PET-OMat-S (machine-learned potential) run on CuIn₄ [Pm-3m] finished: formation energy = 0.1 eV per atom
SCAN run on Mo₂PtNi [I4/mmm] finished: density of states within about 0.2 eV of the Fermi level = 0.923 states/eV per atom, mean Fermi velocity = 3.636 10⁵ m/s
SG4 run on CsRbHfCl6 [F-43m] finished: mean electronic relative permittivity = 2.837, long-wavelength refractive index (mean over directions) = 1.684, birefringence (extraordinary less ordinary index) = 0.000
PET-OMat-S+D3(BJ) (machine-learned potential) run on ordered Mo₀.₅W₀.₅N₂ [Pmm2] finished: volume = 9 Å³ per atom
hybrid DFT (HSE06) run on Mo2Co3Ni [P-6m2] finished: computed band gap = 0.0 eV
HSE06+D3(BJ) run on ordered HfSnSe₂.₅S₁.₅ [Cm] finished: formation energy = -1.1 eV per atom
GLLB-SC run on ordered Ga₀.₂₅Al₀.₇₅N [P-43m], at 20 gigapascals finished: computed band gap = 6.1 eV [experiment: Ga0.25Al0.75N (alloy, wurtzite, P63mc): band gap = 5.25 eV (film, 300 K, deep-UV photoluminescence)]
HISS+SOC run on NbRuCu2 [P4/mmm] finished: computed band gap = 0.0 eV
HSE03+SOC run on Li₂HgBr₂I₂ [P1] finished: computed band gap = 2.8 eV
DFT (r2SCAN) run on ordered Ge₀.₁₂₅Si₀.₈₇₅ [R3m] finished: lowest optical phonon at the zone centre (negative if imaginary) = 82.56 cm⁻¹, mean lattice thermal conductivity at 300 K = 74.07 W/(m K), lattice thermal conductivity across the c axis at 300 K = 86.78 W/(m K), lattice thermal conductivity along the c axis at 300 K = 48.65 W/(m K), mean lattice thermal conductivity at 300 K with a single isotope of each element = 82.90 W/(m K)
HISS run on Hf4Zr [I4/m] finished: density of states within about 0.2 eV of the Fermi level = 0.939 states/eV per atom
PET-OMat-S (machine-learned potential) run on TaZr₄TiN₆ [P4mm] finished: volume = 12 Å³ per atom
DFT (r2SCAN) run on MoSbF₆ [R-3] (remark: without LO-TO splitting) finished: highest zone-center phonon frequency = 549 cm⁻¹
hybrid DFT (HSE06) run on AlInAsBi [Pmm2] (remark: without LO-TO splitting) finished: highest zone-center phonon frequency = 318 cm⁻¹
DFT (r2SCAN) run on stannite Cu2CdSnSe4 [I-42m], +1.5% uniaxial strain along [001] finished: volume = 25 Å³ per atom [experiment: unstrained Cu2CdSnSe4 (I-42m): volume = 24.26 Å³/atom (diffraction)]
MACE-MPA-0 (machine-learned potential) run on ordered Cd₀.₅Zn₀.₅S₀.₂₅Se₀.₇₅ [P3m1] finished: formation energy = -0.7 eV per atom